DFT results

- CaZn2 (Imma): MS2 volume 20.3 Å³/atom
- chalcopyrite AgInS2 (I-42d): revPBE volume 26.1 Å³/atom [observed: volume = 24.16 Å³/atom (diffraction)]
- AuCdCsS2 (Cmme): SCAN volume 28.5 Å³/atom [observed: volume = 27.93 Å³/atom (diffraction)]
- C15 LuRh2 (Fd-3m): vdW-DF-cx volume 16.8 Å³/atom [observed: volume = 16.58 Å³/atom (diffraction)]
- AsCNb2 MAX phase (P63/mmc): r2SCAN+D4 volume 14.3 Å³/atom
- AgCs2S4V (Fddd): r2SCAN0 volume 31.7 Å³/atom [observed: volume = 30.87 Å³/atom (diffraction)]
- Rh3Th7 (P63mc): revTPSS volume 26.6 Å³/atom [observed: volume = 27.40 Å³/atom (diffraction)]
- AsBrHg3S4 (P63mc): HSEsol volume 25.0 Å³/atom
- Fe3Si (Fm-3m): revTPSS volume 10.6 Å³/atom [observed: volume = 11.24 Å³/atom (diffraction)]
- orthorhombic Ag2O4S: MACE-MPA-0 (a learned potential that was trained on PBE), at its own relaxed structure and not DFT's volume 14.6 Å³/atom [observed: volume = 13.40 Å³/atom (diffraction)]
- rock-salt LaS (Fm-3m): PBE0 volume 25.1 Å³/atom [observed: volume = 25.08 Å³/atom (diffraction)]
- HgCl (I4/mmm): vdW-DF2 volume 31.2 Å³/atom [observed: volume = 27.35 Å³/atom (diffraction)]
- cubic Co3O4: r2SCAN+U volume 9.4 Å³/atom [observed: volume = 9.37 Å³/atom (diffraction)]
- C15 Fe2Gd: PBE0 volume 17.8 Å³/atom
- Tl4Nb2S11 (P-1): vdW-DF3-opt2 volume 25.3 Å³/atom [observed: volume = 25.44 Å³/atom (diffraction)]
- gurimite (Ba3O8V2): revTPSS volume 15.8 Å³/atom [observed: volume = 15.79 Å³/atom (diffraction)]